Simulation summary

[DFT-r2SCAN] Ba₂RuTaO₆ (P4/mmm): cell volume per atom = 13.4 Å³ per atom
[PBE+SOC] indium arsenide (P4/mmm): theoretical E_gap = 0.00 eV [expt.: InAs (cubic, F-43m): band gap 0.36 eV (300 K)]
[DFT-r2SCAN] InSc2AlN4 (P-4m2), +1.5% biaxial strain in the (001) plane: electron effective mass m* = 0.31 m₀
[DFT (LDA)] In4Te2SeS (P3m1): frequency of the lowest Γ-point optical mode (negative values denote imaginary frequencies) = 22.12 cm⁻¹
[PET-OMAD-S+D3(BJ) (machine-learned potential)] iron trigallide (P4₂/mnm), (001) plane strained biaxially by -1%: cell volume per atom = 14.8 Å³ per atom [expt.: unstrained FeGa3 (P42/mnm): volume 16.07 Å³/atom (diffraction)]
[EAM (force field)] B2 MgAg, at 4 GPa: cell volume per atom = 18.8 Å³ per atom [expt.: MgAg (Pm-3m) at ambient pressure: volume 17.64 Å³/atom (diffraction)]
[r2SCAN+D3(BJ)] beta-silicon tetrabromide, [001] axis strained uniaxially by +1.5%: electron effective mass m* = 0.73 m₀
[DFT-r2SCAN] Nb₂CuAl (Pmmm), (001) plane strained biaxially by +2%: maximum distance from Cu to its first-shell neighbors = 2.891 Å, strain along the (001) plane normal = -1.839 %
[LAK] WMo3 (P4/mmm): DOS within ~0.2 eV of EF = 0.477 states/eV per atom
[RPBE] HfSnS₂Te₂, two-dimensional structure, in-plane uniaxial ε = -3%, ⊥ shortest lattice translation: DOS within ~0.2 eV of EF = 0.266 states/eV per atom
[PET-OMAD-S (machine-learned potential)] BaSrBi₆ (P4/mmm): cell volume per atom = 31.7 Å³ per atom
[DFT-PBE] AgCrSe2 (R3m), +1.5% biaxial strain in the (11-20) plane: magnetic moment per atom = 0.75 μB/atom [expt.: unstrained AgCrSe2 (hexagonal delafossite-type, polar R3m): saturation moment per atom 0.7 μB (single crystal, in a saturating field, pulsed-field magnetization)]
[RPBE] CoCuAl₂ (P4/mmm), in the RhCuAl₂ lattice: magnetic moment per atom = 0.15 μB/atom
[rev-vdW-DF2] FeWS₃Se (P3m1), at 0.5 GPa: unit-cell edge length a = 3.219 Å, c-axis lattice parameter = 11.64 Å, density ρ = 6.593 g/cm^3, average nearest-neighbor distance ⟨dNN⟩ = 2.369 Å, minimum first-shell distance around Fe = 2.269 Å, maximum distance from Fe to its first-shell neighbors = 2.270 Å
[PBE+D3(BJ)] Cs₂AgGaCl₆ (P-3m1), [0001] axis strained uniaxially by +1.6% (remark: doubtful): hole effective mass (harmonic mean over directions) = 4.197 m₀
[DFT-r2SCAN] CrMoCSi (R3m): cell volume per atom = 11.7 Å³ per atom
[r2SCAN+D3(BJ)] Ga₂TeSe (P6₃mc) (remark: doubtful): electron effective mass m* = 0.14 m₀
[PET-OMAD-S (machine-learned potential)] MgZn₅Se₆ (Pmm2): frequency of the lowest Γ-point optical mode (negative values denote imaginary frequencies) = 41.83 cm⁻¹
[DFT-PBE] GeCuPF (P4/mmm): cell volume per atom = 15.3 Å³ per atom
[DFT-PBEsol] magnesium tin nitride (I-42d) (remark: without LO-TO splitting): ω_max(Γ) = 625 cm⁻¹
[DFT (LDA)] GeSi₃ (Pmn2₁): frequency of the lowest Γ-point optical mode (negative values denote imaginary frequencies) = 93.96 cm⁻¹
[DFT-PBEsol] TaTi₂VSi₄ (Pmm2), in the HfTi₂VSi₄ lattice: average nearest-neighbor distance ⟨dNN⟩ = 2.563 Å, average Ta-site bond length (12 nearest neighbors) = 2.792 Å
[DFT-PBE] MnZnTe₂ (P-4m2) (remark: not the ground state): magnetic moment per atom = 1.24 μB/atom
[DFT-PBEsol] zinc germanium nitride (P2₁/c), (001) plane strained biaxially by +0.75%: energy relative to the unstrained structure = 0.950 meV atom⁻¹, direction-averaged in-plane stress σip (positive for tension) = 2.073 GPa
[DFT (LDA)] zinc sulfide (F-43m), in the ZnSe lattice: theoretical E_gap = 1.39 eV [expt.: unstrained ZnS (F-43m): band gap 3.7 eV (295 K, optical transmission)]
[DFT-PBEsol] γ-MoC (P-6m2): unit-cell edge length a = 2.890 Å, c-axis lattice parameter = 2.807 Å, density ρ = 8.826 g/cm^3, average nearest-neighbor distance ⟨dNN⟩ = 2.181 Å [expt.: a = 2.91, c = 2.82 Å (γ, Bh), density 8.774 g/cm³ (WC type, 298 K, theoretical, from lattice constants)]
[DFT-r2SCAN] Ru2Al3 (I4/mmm): cell volume per atom = 13.5 Å³ per atom
[Stillinger-Weber (force field)] Cd₃Hg₄S₄Se₃ (R3m): shear modulus (VRH average) = 27.45 GPa, modulus of elasticity (Hill average) = 71.37 GPa, elastic stiffness c11 = 99.12 GPa, elastic stiffness c12 = 40.55 GPa, elastic stiffness c13 = 38.08 GPa, elastic stiffness c33 = 103.0 GPa
[DFT-PBE] rock-salt lead sulfide, sheared by +3.6% between the [001] and [110] axes: average nearest-neighbor distance ⟨dNN⟩ = 3.005 Å, minimum first-shell distance around Pb = 3.005 Å, maximum distance from Pb to its first-shell neighbors = 3.005 Å
[PBE+D3(BJ)] NbPtSe2Te2 (P2/m): cell volume per atom = 24.0 Å³ per atom
[HSE06@PBE] Al₃InAs₄ (P-43m), [110] axis strained uniaxially by +1%: theoretical E_gap = 1.82 eV
[EAM (force field)] W₄Ti (R-3m): cell volume per atom = 16.3 Å³ per atom